Simulation summary

At the r2SCAN+rVV10 level, rhombohedral AcBr₂F (space group No. 160) shows a r2SCAN-BTE κl ∥ a at 300 K of 4.66 W/(m K), a b-axis κl at T = 300 K obtained by solving the BTE with the r²SCAN functional of 4.66 W/(m K), a c-axis lattice thermal conductivity at 300 K from the Boltzmann transport equation with r2SCAN of 0.79 W/(m K), a r2SCAN BTE mean free path Λ50 at 50% thermal conductivity accumulation at 300 K of 25.1 nm, an average lattice thermal conductivity κL at 300 K without isotope scattering (Boltzmann transport equation, r2SCAN) of 3.39 W/(m K) and a Γ_4ph/Γ_total of heat-carrying phonons at 300 K (r2SCAN, BTE) of 13.0 %. At the r2SCAN level, orthorhombic Ti₃GeO₈ (space group No. 21) shows a r2SCAN-BTE κl ∥ a at 300 K of 12.90 W/(m K), a b-axis κl at T = 300 K obtained by solving the BTE with the r²SCAN functional of 8.87 W/(m K), a c-axis lattice thermal conductivity at 300 K from the Boltzmann transport equation with r2SCAN of 12.74 W/(m K), a r2SCAN BTE mean free path Λ50 at 50% thermal conductivity accumulation at 300 K of 41.3 nm, an average lattice thermal conductivity κL at 300 K without isotope scattering (Boltzmann transport equation, r2SCAN) of 11.57 W/(m K) and a Γ_4ph/Γ_total of heat-carrying phonons at 300 K (r2SCAN, BTE) of 6.3 %. At the r2SCAN level, monoclinic Be₂Sn₂As₃P (space group No. 5) shows a r2SCAN-BTE κl ∥ a at 300 K of 23.48 W/(m K), a b-axis κl at T = 300 K obtained by solving the BTE with the r²SCAN functional of 24.75 W/(m K), a c-axis lattice thermal conductivity at 300 K from the Boltzmann transport equation with r2SCAN of 24.61 W/(m K), a r2SCAN BTE mean free path Λ50 at 50% thermal conductivity accumulation at 300 K of 358.7 nm, an average lattice thermal conductivity κL at 300 K without isotope scattering (Boltzmann transport equation, r2SCAN) of 25.82 W/(m K) and a Γ_4ph/Γ_total of heat-carrying phonons at 300 K (r2SCAN, BTE) of 5.9 %. According to r2SCAN, kesterite CZGeS (space group No. 82) has a r2SCAN-BTE κl ∥ a at 300 K of 8.24 W/(m K), a b-axis κl at T = 300 K obtained by solving the BTE with the r²SCAN functional of 8.24 W/(m K), a c-axis lattice thermal conductivity at 300 K from the Boltzmann transport equation with r2SCAN of 8.21 W/(m K), a r2SCAN BTE mean free path Λ50 at 50% thermal conductivity accumulation at 300 K of 156.4 nm, an average lattice thermal conductivity κL at 300 K without isotope scattering (Boltzmann transport equation, r2SCAN) of 8.31 W/(m K) and a Γ_4ph/Γ_total of heat-carrying phonons at 300 K (r2SCAN, BTE) of 13.0 %. Experimentally, Bi2SeS2 (Pnma) has a thermal conductivity of 0.72 W/(m K) (polycrystal, 98% dense, 295 K, less the electrons' part, laser flash) and a thermal conductivity of 0.87 W/(m K) (polycrystal, 99% dense, 295 K, less the electrons' part, laser flash). At the r2SCAN+rVV10 level, rhombohedral Bi₂SeS₂ (space group No. 166) shows a r2SCAN-BTE κl ∥ a at 300 K of 3.12 W/(m K), a b-axis κl at T = 300 K obtained by solving the BTE with the r²SCAN functional of 3.12 W/(m K), a c-axis lattice thermal conductivity at 300 K from the Boltzmann transport equation with r2SCAN of 0.94 W/(m K), a r2SCAN BTE mean free path Λ50 at 50% thermal conductivity accumulation at 300 K of 31.7 nm, an average lattice thermal conductivity κL at 300 K without isotope scattering (Boltzmann transport equation, r2SCAN) of 2.40 W/(m K) and a Γ_4ph/Γ_total of heat-carrying phonons at 300 K (r2SCAN, BTE) of 9.0 %. According to r2SCAN+rVV10, YGeSbTe4 (space group P21/m) has a r2SCAN-BTE κl ∥ a at 300 K of 2.70 W/(m K), a b-axis κl at T = 300 K obtained by solving the BTE with the r²SCAN functional of 3.01 W/(m K), a c-axis lattice thermal conductivity at 300 K from the Boltzmann transport equation with r2SCAN of 0.86 W/(m K), a r2SCAN BTE mean free path Λ50 at 50% thermal conductivity accumulation at 300 K of 26.1 nm, an average lattice thermal conductivity κL at 300 K without isotope scattering (Boltzmann transport equation, r2SCAN) of 2.19 W/(m K) and a Γ_4ph/Γ_total of heat-carrying phonons at 300 K (r2SCAN, BTE) of 7.0 %. At the r2SCAN level, monoclinic Cu₂CdGeTe₂S₂ (space group No. 5) shows a r2SCAN-BTE κl ∥ a at 300 K of 3.75 W/(m K), a b-axis κl at T = 300 K obtained by solving the BTE with the r²SCAN functional of 3.84 W/(m K), a c-axis lattice thermal conductivity at 300 K from the Boltzmann transport equation with r2SCAN of 3.82 W/(m K), a r2SCAN BTE mean free path Λ50 at 50% thermal conductivity accumulation at 300 K of 119.8 nm, an average lattice thermal conductivity κL at 300 K without isotope scattering (Boltzmann transport equation, r2SCAN) of 3.78 W/(m K) and a Γ_4ph/Γ_total of heat-carrying phonons at 300 K (r2SCAN, BTE) of 13.2 %. At the r2SCAN level, orthorhombic aluminium tetraoxycarbide (space group No. 36) shows a r2SCAN-BTE κl ∥ a at 300 K of 59.75 W/(m K), a b-axis κl at T = 300 K obtained by solving the BTE with the r²SCAN functional of 37.10 W/(m K), a c-axis lattice thermal conductivity at 300 K from the Boltzmann transport equation with r2SCAN of 46.35 W/(m K), a r2SCAN BTE mean free path Λ50 at 50% thermal conductivity accumulation at 300 K of 201.1 nm, an average lattice thermal conductivity κL at 300 K without isotope scattering (Boltzmann transport equation, r2SCAN) of 47.82 W/(m K) and a Γ_4ph/Γ_total of heat-carrying phonons at 300 K (r2SCAN, BTE) of 3.2 %. At the r2SCAN+rVV10 level, cubic Mg₃HgSe₄ (space group No. 215) shows a r2SCAN-BTE κl ∥ a at 300 K of 3.09 W/(m K), a b-axis κl at T = 300 K obtained by solving the BTE with the r²SCAN functional of 3.09 W/(m K), a c-axis lattice thermal conductivity at 300 K from the Boltzmann transport equation with r2SCAN of 3.09 W/(m K), a r2SCAN BTE mean free path Λ50 at 50% thermal conductivity accumulation at 300 K of 18.3 nm, an average lattice thermal conductivity κL at 300 K without isotope scattering (Boltzmann transport equation, r2SCAN) of 3.18 W/(m K) and a Γ_4ph/Γ_total of heat-carrying phonons at 300 K (r2SCAN, BTE) of 26.0 %. At the r2SCAN+rVV10 level, tetragonal CdZnSe₂ (space group No. 115) shows a r2SCAN-BTE κl ∥ a at 300 K of 6.96 W/(m K), a b-axis κl at T = 300 K obtained by solving the BTE with the r²SCAN functional of 6.96 W/(m K), a c-axis lattice thermal conductivity at 300 K from the Boltzmann transport equation with r2SCAN of 6.11 W/(m K), a r2SCAN BTE mean free path Λ50 at 50% thermal conductivity accumulation at 300 K of 95.0 nm, an average lattice thermal conductivity κL at 300 K without isotope scattering (Boltzmann transport equation, r2SCAN) of 6.82 W/(m K) and a Γ_4ph/Γ_total of heat-carrying phonons at 300 K (r2SCAN, BTE) of 19.6 %. According to r2SCAN+rVV10, triclinic niobium trisulphide has a r2SCAN-BTE κl ∥ a at 300 K of 14.85 W/(m K), a b-axis κl at T = 300 K obtained by solving the BTE with the r²SCAN functional of 21.19 W/(m K), a c-axis lattice thermal conductivity at 300 K from the Boltzmann transport equation with r2SCAN of 1.80 W/(m K), a r2SCAN BTE mean free path Λ50 at 50% thermal conductivity accumulation at 300 K of 55.1 nm, an average lattice thermal conductivity κL at 300 K without isotope scattering (Boltzmann transport equation, r2SCAN) of 12.63 W/(m K) and a Γ_4ph/Γ_total of heat-carrying phonons at 300 K (r2SCAN, BTE) of 11.2 %. According to r2SCAN, monoclinic TlAl₃Te₅ (space group No. 4) has a r2SCAN-BTE κl ∥ a at 300 K of 0.38 W/(m K), a b-axis κl at T = 300 K obtained by solving the BTE with the r²SCAN functional of 0.49 W/(m K), a c-axis lattice thermal conductivity at 300 K from the Boltzmann transport equation with r2SCAN of 0.21 W/(m K), a r2SCAN BTE mean free path Λ50 at 50% thermal conductivity accumulation at 300 K of 2.5 nm, an average lattice thermal conductivity κL at 300 K without isotope scattering (Boltzmann transport equation, r2SCAN) of 0.36 W/(m K) and a Γ_4ph/Γ_total of heat-carrying phonons at 300 K (r2SCAN, BTE) of 26.1 %. According to r2SCAN+rVV10, monoclinic palladous bromide (space group No. 14) has a r2SCAN-BTE κl ∥ a at 300 K of 0.97 W/(m K), a b-axis κl at T = 300 K obtained by solving the BTE with the r²SCAN functional of 1.35 W/(m K), a c-axis lattice thermal conductivity at 300 K from the Boltzmann transport equation with r2SCAN of 1.98 W/(m K), a r2SCAN BTE mean free path Λ50 at 50% thermal conductivity accumulation at 300 K of 17.9 nm, an average lattice thermal conductivity κL at 300 K without isotope scattering (Boltzmann transport equation, r2SCAN) of 1.43 W/(m K) and a Γ_4ph/Γ_total of heat-carrying phonons at 300 K (r2SCAN, BTE) of 12.7 %. According to r2SCAN, rhombohedral Sc₃InS₆ (space group No. 146) has a r2SCAN-BTE κl ∥ a at 300 K of 2.75 W/(m K), a b-axis κl at T = 300 K obtained by solving the BTE with the r²SCAN functional of 2.75 W/(m K), a c-axis lattice thermal conductivity at 300 K from the Boltzmann transport equation with r2SCAN of 3.15 W/(m K), a r2SCAN BTE mean free path Λ50 at 50% thermal conductivity accumulation at 300 K of 47.7 nm, an average lattice thermal conductivity κL at 300 K without isotope scattering (Boltzmann transport equation, r2SCAN) of 2.89 W/(m K) and a Γ_4ph/Γ_total of heat-carrying phonons at 300 K (r2SCAN, BTE) of 5.7 %. According to r2SCAN, triclinic Be₆Al₆C₃Se₅S₄ (space group No. 1) has a r2SCAN-BTE κl ∥ a at 300 K of 22.39 W/(m K), a b-axis κl at T = 300 K obtained by solving the BTE with the r²SCAN functional of 23.20 W/(m K), a c-axis lattice thermal conductivity at 300 K from the Boltzmann transport equation with r2SCAN of 15.33 W/(m K), a r2SCAN BTE mean free path Λ50 at 50% thermal conductivity accumulation at 300 K of 130.3 nm, an average lattice thermal conductivity κL at 300 K without isotope scattering (Boltzmann transport equation, r2SCAN) of 22.29 W/(m K) and a Γ_4ph/Γ_total of heat-carrying phonons at 300 K (r2SCAN, BTE) of 3.0 %. At the r2SCAN level, YNbN2 (space group R3m) shows a r2SCAN-BTE κl ∥ a at 300 K of 60.14 W/(m K), a b-axis κl at T = 300 K obtained by solving the BTE with the r²SCAN functional of 60.14 W/(m K), a c-axis lattice thermal conductivity at 300 K from the Boltzmann transport equation with r2SCAN of 40.59 W/(m K), a r2SCAN BTE mean free path Λ50 at 50% thermal conductivity accumulation at 300 K of 80.5 nm, an average lattice thermal conductivity κL at 300 K without isotope scattering (Boltzmann transport equation, r2SCAN) of 53.64 W/(m K) and a Γ_4ph/Γ_total of heat-carrying phonons at 300 K (r2SCAN, BTE) of 3.0 %. At the r2SCAN level, orthorhombic RbNaMgCl₄ (space group No. 26) shows a r2SCAN-BTE κl ∥ a at 300 K of 1.54 W/(m K), a b-axis κl at T = 300 K obtained by solving the BTE with the r²SCAN functional of 0.67 W/(m K), a c-axis lattice thermal conductivity at 300 K from the Boltzmann transport equation with r2SCAN of 0.64 W/(m K), a r2SCAN BTE mean free path Λ50 at 50% thermal conductivity accumulation at 300 K of 7.3 nm, an average lattice thermal conductivity κL at 300 K without isotope scattering (Boltzmann transport equation, r2SCAN) of 0.95 W/(m K) and a Γ_4ph/Γ_total of heat-carrying phonons at 300 K (r2SCAN, BTE) of 10.6 %. In experiments on CuAlO2 (delafossite, R-3m), the thermal conductivity is 3.5 W/(m K) (298 K, bulk material). At the r2SCAN level, 2H-CuAlO2 (space group P63/mmc) shows a r2SCAN-BTE κl ∥ a at 300 K of 56.22 W/(m K), a b-axis κl at T = 300 K obtained by solving the BTE with the r²SCAN functional of 56.22 W/(m K), a c-axis lattice thermal conductivity at 300 K from the Boltzmann transport equation with r2SCAN of 79.10 W/(m K), a r2SCAN BTE mean free path Λ50 at 50% thermal conductivity accumulation at 300 K of 77.6 nm, an average lattice thermal conductivity κL at 300 K without isotope scattering (Boltzmann transport equation, r2SCAN) of 64.85 W/(m K) and a Γ_4ph/Γ_total of heat-carrying phonons at 300 K (r2SCAN, BTE) of 8.5 %. At the r2SCAN level, Ga3AlN4 (space group Pm) shows a r2SCAN-BTE κl ∥ a at 300 K of 126.52 W/(m K), a b-axis κl at T = 300 K obtained by solving the BTE with the r²SCAN functional of 164.85 W/(m K), a c-axis lattice thermal conductivity at 300 K from the Boltzmann transport equation with r2SCAN of 132.35 W/(m K), a r2SCAN BTE mean free path Λ50 at 50% thermal conductivity accumulation at 300 K of 609.0 nm, an average lattice thermal conductivity κL at 300 K without isotope scattering (Boltzmann transport equation, r2SCAN) of 152.23 W/(m K) and a Γ_4ph/Γ_total of heat-carrying phonons at 300 K (r2SCAN, BTE) of 3.0 %. According to r2SCAN, hexagonal ScGaO₃ (space group No. 185) has a r2SCAN-BTE κl ∥ a at 300 K of 12.78 W/(m K), a b-axis κl at T = 300 K obtained by solving the BTE with the r²SCAN functional of 12.78 W/(m K), a c-axis lattice thermal conductivity at 300 K from the Boltzmann transport equation with r2SCAN of 13.27 W/(m K), a r2SCAN BTE mean free path Λ50 at 50% thermal conductivity accumulation at 300 K of 58.1 nm, an average lattice thermal conductivity κL at 300 K without isotope scattering (Boltzmann transport equation, r2SCAN) of 13.21 W/(m K) and a Γ_4ph/Γ_total of heat-carrying phonons at 300 K (r2SCAN, BTE) of 3.6 %. According to r2SCAN+rVV10, rhombohedral CdZnTeSe (space group No. 160) has a r2SCAN-BTE κl ∥ a at 300 K of 7.02 W/(m K), a b-axis κl at T = 300 K obtained by solving the BTE with the r²SCAN functional of 7.02 W/(m K), a c-axis lattice thermal conductivity at 300 K from the Boltzmann transport equation with r2SCAN of 6.23 W/(m K), a r2SCAN BTE mean free path Λ50 at 50% thermal conductivity accumulation at 300 K of 102.3 nm, an average lattice thermal conductivity κL at 300 K without isotope scattering (Boltzmann transport equation, r2SCAN) of 6.91 W/(m K) and a 4-phonon to total scattering rate ratio τ_4ph⁻¹/τ_tot⁻¹ for heat-carrying modes at 300 K (r2SCAN with dispersion correction) of 21 %. In experiments on ZrNiSn (F-43m), the thermal conductivity is 11.14 W/(m K) (half-Heusler, 298 K) and the thermal conductivity is 18 W/(m K) (single crystal, 295 K, total conductivity). According to r2SCAN, zirconium nickel stannide half-Heusler has a r2SCAN-BTE κl ∥ a at 300 K of 17.89 W/(m K), a b-axis κl at T = 300 K obtained by solving the BTE with the r²SCAN functional of 17.89 W/(m K), a c-axis lattice thermal conductivity at 300 K from the Boltzmann transport equation with r2SCAN of 17.89 W/(m K), a r2SCAN BTE mean free path Λ50 at 50% thermal conductivity accumulation at 300 K of 47.3 nm, an average lattice thermal conductivity κL at 300 K without isotope scattering (Boltzmann transport equation, r2SCAN) of 19.95 W/(m K) and a Γ_4ph/Γ_total of heat-carrying phonons at 300 K (r2SCAN, BTE) of 4.0 %. In the lab, PbTe (Fm-3m) shows a thermal conductivity of 2.3 W/(m K) (altaite, 298 K) and a thermal conductivity of 2.3 W/(m K) (NaCl type, 298 K, approximate). According to r2SCAN+rVV10, rock-salt lead monotelluride (space group No. 225) has a r2SCAN-BTE κl ∥ a at 300 K of 1.77 W/(m K), a b-axis κl at T = 300 K obtained by solving the BTE with the r²SCAN functional of 1.77 W/(m K), a c-axis lattice thermal conductivity at 300 K from the Boltzmann transport equation with r2SCAN of 1.77 W/(m K), a r2SCAN BTE mean free path Λ50 at 50% thermal conductivity accumulation at 300 K of 4.8 nm, an average lattice thermal conductivity κL at 300 K without isotope scattering (Boltzmann transport equation, r2SCAN) of 1.78 W/(m K) and a Γ_4ph/Γ_total of heat-carrying phonons at 300 K (r2SCAN, BTE) of 19.8 %. According to r2SCAN, orthorhombic AgCuB₂Se₄ (space group No. 17) has a r2SCAN-BTE κl ∥ a at 300 K of 1.01 W/(m K), a b-axis κl at T = 300 K obtained by solving the BTE with the r²SCAN functional of 1.46 W/(m K), a c-axis lattice thermal conductivity at 300 K from the Boltzmann transport equation with r2SCAN of 1.17 W/(m K), a r2SCAN BTE mean free path Λ50 at 50% thermal conductivity accumulation at 300 K of 28.2 nm, an average lattice thermal conductivity κL at 300 K without isotope scattering (Boltzmann transport equation, r2SCAN) of 1.25 W/(m K) and a Γ_4ph/Γ_total of heat-carrying phonons at 300 K (r2SCAN, BTE) of 17.2 %. According to r2SCAN+rVV10, PbSnGeTe3 (space group Cm) has a r2SCAN-BTE κl ∥ a at 300 K of 0.74 W/(m K), a b-axis κl at T = 300 K obtained by solving the BTE with the r²SCAN functional of 1.10 W/(m K), a c-axis lattice thermal conductivity at 300 K from the Boltzmann transport equation with r2SCAN of 0.90 W/(m K), a r2SCAN BTE mean free path Λ50 at 50% thermal conductivity accumulation at 300 K of 8.4 nm, an average lattice thermal conductivity κL at 300 K without isotope scattering (Boltzmann transport equation, r2SCAN) of 0.92 W/(m K) and a Γ_4ph/Γ_total of heat-carrying phonons at 300 K (r2SCAN, BTE) of 13.7 %. At the r2SCAN level, orthorhombic CuHgInTe₃ (space group No. 20) (remark: without scattering by electrons) shows a r2SCAN-BTE κl ∥ a at 300 K of 1.09 W/(m K), a b-axis κl at T = 300 K obtained by solving the BTE with the r²SCAN functional of 1.72 W/(m K), a c-axis lattice thermal conductivity at 300 K from the Boltzmann transport equation with r2SCAN of 1.83 W/(m K), an average lattice thermal conductivity κL at 300 K without isotope scattering (Boltzmann transport equation, r2SCAN) of 1.56 W/(m K) and a lattice thermal conductivity along the most conductive direction at 300 K (BTE, r2SCAN) of 1.83 W/(m K). At the r2SCAN level, corundum-type Mg₄Nb₂O₉ shows a r2SCAN-BTE κl ∥ a at 300 K of 7.41 W/(m K), a b-axis κl at T = 300 K obtained by solving the BTE with the r²SCAN functional of 7.41 W/(m K), a c-axis lattice thermal conductivity at 300 K from the Boltzmann transport equation with r2SCAN of 7.77 W/(m K), a r2SCAN BTE mean free path Λ50 at 50% thermal conductivity accumulation at 300 K of 48.5 nm, an average lattice thermal conductivity κL at 300 K without isotope scattering (Boltzmann transport equation, r2SCAN) of 7.60 W/(m K) and a Γ_4ph/Γ_total of heat-carrying phonons at 300 K (r2SCAN, BTE) of 5.7 %. At the r2SCAN+rVV10 level, CuAuWTe4 (space group Ama2) shows a r2SCAN-BTE κl ∥ a at 300 K of 2.55 W/(m K), a b-axis κl at T = 300 K obtained by solving the BTE with the r²SCAN functional of 2.35 W/(m K), a c-axis lattice thermal conductivity at 300 K from the Boltzmann transport equation with r2SCAN of 1.02 W/(m K), a r2SCAN BTE mean free path Λ50 at 50% thermal conductivity accumulation at 300 K of 61.3 nm, an average lattice thermal conductivity κL at 300 K without isotope scattering (Boltzmann transport equation, r2SCAN) of 1.99 W/(m K) and a Γ_4ph/Γ_total of heat-carrying phonons at 300 K (r2SCAN, BTE) of 12.0 %. According to r2SCAN+rVV10, triclinic Hg₄As₃P₅ (space group No. 1) has a r2SCAN-BTE κl ∥ a at 300 K of 1.41 W/(m K), a b-axis κl at T = 300 K obtained by solving the BTE with the r²SCAN functional of 1.43 W/(m K), a c-axis lattice thermal conductivity at 300 K from the Boltzmann transport equation with r2SCAN of 2.03 W/(m K), a r2SCAN BTE mean free path Λ50 at 50% thermal conductivity accumulation at 300 K of 37.2 nm, an average lattice thermal conductivity κL at 300 K without isotope scattering (Boltzmann transport equation, r2SCAN) of 1.63 W/(m K) and a Γ_4ph/Γ_total of heat-carrying phonons at 300 K (r2SCAN, BTE) of 12.2 %. At the r2SCAN+rVV10 level, monoclinic KAl₂GeAs (space group No. 14) shows a r2SCAN-BTE κl ∥ a at 300 K of 2.75 W/(m K), a b-axis κl at T = 300 K obtained by solving the BTE with the r²SCAN functional of 6.58 W/(m K), a c-axis lattice thermal conductivity at 300 K from the Boltzmann transport equation with r2SCAN of 7.10 W/(m K), a r2SCAN BTE mean free path Λ50 at 50% thermal conductivity accumulation at 300 K of 27.9 nm, an average lattice thermal conductivity κL at 300 K without isotope scattering (Boltzmann transport equation, r2SCAN) of 5.57 W/(m K) and a Γ_4ph/Γ_total of heat-carrying phonons at 300 K (r2SCAN, BTE) of 10.2 %. According to r2SCAN+rVV10, monoclinic AgCdInS₃ (space group No. 8) has a r2SCAN-BTE κl ∥ a at 300 K of 0.95 W/(m K), a b-axis κl at T = 300 K obtained by solving the BTE with the r²SCAN functional of 1.50 W/(m K), a c-axis lattice thermal conductivity at 300 K from the Boltzmann transport equation with r2SCAN of 0.87 W/(m K), a r2SCAN BTE mean free path Λ50 at 50% thermal conductivity accumulation at 300 K of 9.2 nm, an average lattice thermal conductivity κL at 300 K without isotope scattering (Boltzmann transport equation, r2SCAN) of 1.11 W/(m K) and a Γ_4ph/Γ_total of heat-carrying phonons at 300 K (r2SCAN, BTE) of 42.0 %. According to r2SCAN, trigonal Sc₂PdB₃C₃Bi (space group No. 143) (remark: without scattering by electrons) has a r2SCAN-BTE κl ∥ a at 300 K of 28.18 W/(m K), a b-axis κl at T = 300 K obtained by solving the BTE with the r²SCAN functional of 28.18 W/(m K), a c-axis lattice thermal conductivity at 300 K from the Boltzmann transport equation with r2SCAN of 1.02 W/(m K), an average lattice thermal conductivity κL at 300 K without isotope scattering (Boltzmann transport equation, r2SCAN) of 24.17 W/(m K) and a lattice thermal conductivity along the most conductive direction at 300 K (BTE, r2SCAN) of 28.18 W/(m K).